| Compound | Symmetry | System | measured | Functional | Remark | Result |
|---|---|---|---|---|---|---|
| rhombohedral Al₂S₃ | R-3c | - | - | GGA-PBE | - | lowest optical phonon at the zone centre (negative if imaginary) 164.2 cm⁻¹ |
| tetragonal Pb₃Mn₂Ho₁₂ | I4/mmm | - | - | GGA-PBE | - | lattice constant a 9.663 Å; lattice constant c 10.04 Å |
| trigonal Ni₃PtFe₈ | P-3m1 | - | - | EAM (force field) | without LO-TO splitting | highest zone-center phonon frequency 280 cm⁻¹ |
| tetragonal Co₃Fe | P4/mmm | under biaxial strain of -1% in the (001) plane | - | GGA-PBEsol | - | lattice constant a 2.434 Å; lattice constant c 7.108 Å; density 9.170 g/cm³; mean distance to the nearest neighbour 2.434 Å; shortest distance from Co to its first shell of neighbours 2.434 Å; longest distance from Co to its first shell of neighbours 2.507 Å |
| C15b SnCu₄Mg | - | - | - | MACE-MPA-0 (machine-learned potential) | - | volume 14.9 Å³ per atom |
| hexagonal MoTaTe₄ | P-6m2 | - | - | rev-vdW-DF2 | - | volume 26.1 Å³ per atom |
| orthorhombic MnSiN₂ | Pna2₁ | under biaxial strain of +3.6% in the (001) plane | - | GGA-PBEsol | - | largest spin moment on one atom 3.612 μB; mean in-plane stress, positive in tension 10.41 GPa |
| tetragonal AuCd₂ | I4/mcm | - | - | LDA | - | volume 19.5 Å³ per atom |
| Ta2O5 | C2/m | started as C2/m | Ta2O5 (phase not stated): formation enthalpy -486 kcal/mol (298 K) | MACE-MPA-0+D3(BJ) (machine-learned potential) | - | formation energy -2.99 eV per atom |
| WRu2 | P-3m1 | on the lattice of WMo2 | - | LDA | without LO-TO splitting | highest zone-center phonon frequency 202 cm⁻¹ |
| orthorhombic CoGeVO₄ | Pnma | - | - | r²SCAN | - | largest spin moment on one atom 2.630 μB |
| SnSi5C6 | Cm | - | - | GGA-PBE | - | volume 11.3 Å³ per atom |
| c-HfO₂ | - | - | HfO2 (PbCl2 type, Pnma): bulk modulus 340 GPa | GGA-PBE | - | bulk modulus 252 GPa |
| CsCl-type FeTi | - | - | - | PW91 | doubtful | density of states within about 0.2 eV of the Fermi level 0.289 states/eV per atom; mean Fermi velocity 4.195 10⁵ m/s |
| Ge3Si | R3m | -0.75% biaxial strain in the (0001) plane | - | GGA-PBEsol | - | volume 21.7 Å³ per atom |
| orthorhombic Te₂MoO₉ | Cmmm | - | - | HSE06@PBE | - | computed smallest direct gap 2.999 eV |
| tetragonal ordered InP₀.₂₅As₀.₇₅ | I-42m | - | - | GGA-PBE | - | shear modulus (Hill average) 26.55 GPa; Young's modulus (Hill average) 67.88 GPa; elastic constant C11 74.40 GPa; elastic constant C12 39.27 GPa; elastic constant C13 39.47 GPa; elastic constant C33 74.38 GPa |
| orthorhombic GaFe₂Lu | Pnma | - | - | GGA-PBE | - | volume 16.4 Å³ per atom |
| Hf3Ti2N5 | I4/mmm | - | - | PW91 | - | formation energy -1.77 eV per atom |
| monoclinic CrPdO₂ | C2/m | under biaxial strain of -2.25% in the (010) plane | - | MACE-MPA-0 (machine-learned potential) | - | energy relative to the unstrained cell 12.01 meV/atom; mean in-plane stress, positive in tension -7.428 GPa |
| rhombohedral Zn₁₇Y₂ | R-3m | uniaxial strain ∥ [0001]: +1.2% | unstrained Zn17Y2 (R-3m): volume 16.07 Å³/atom (diffraction) | GGA-PBEsol | - | volume 15.3 Å³ per atom |
| Ti2TaCu3 | P3m1 | at 5 GPa | - | GGA-PBEsol | - | lattice constant a 2.704 Å; lattice constant c 13.22 Å; density 9.268 g/cm³; mean distance to the nearest neighbour 2.626 Å; shortest distance from Ti to its first shell of neighbours 2.652 Å; longest distance from Ti to its first shell of neighbours 2.951 Å |
| hexagonal CdNiHf | P-62m | - | - | GGA-PBE | - | lattice constant a 7.276 Å; lattice constant c 3.399 Å |
| tetragonal InAg₆Si | P4/mmm | - | - | r²SCAN | - | volume 17.5 Å³ per atom |
| tetragonal Ga₃Sb₂As | I-4m2 | - | - | revPBE | - | formation energy -0.22 eV per atom |
| rock-salt CsH | Fm-3m | - | - | MACE-MPA-0 (machine-learned potential) | - | shear modulus (Hill average) 9.04 GPa; Young's modulus (Hill average) 22.61 GPa; elastic constant C11 33.68 GPa; elastic constant C12 5.81 GPa; elastic constant C44 6.72 GPa |
| tetragonal Y₂GeMoS₈ | I-4m2 | - | - | PET-OMat-S (machine-learned potential) | without LO-TO splitting | highest zone-center phonon frequency 491 cm⁻¹ |
| Mg2PdZn | P4/mmm | +0.5% uniaxial strain along [001] | - | GGA-PBE | doubtful | mean Fermi velocity 9.450 10⁵ m/s |
| cubic Ni₆PtCo | Fm-3m | - | - | r²SCAN | doubtful: it includes the strain energy of another functional's geometry | formation energy -0.04 eV per atom |
| tetragonal NbP | I4₁md | - | highest zone-centre phonon 391 cm⁻¹ (single crystal, Raman at room temperature) | GGA-PBE | without LO-TO splitting | highest zone-center phonon frequency 380 cm⁻¹ |
| Pt7Si4 | P-6m2 | - | - | PW91 | - | density of states within about 0.4 eV of the Fermi level 0.405 states/eV per atom |
| trigonal MoV₃Ti₂N₆ | P3m1 | - | - | GGA-PBE | - | formation energy -1.09 eV per atom |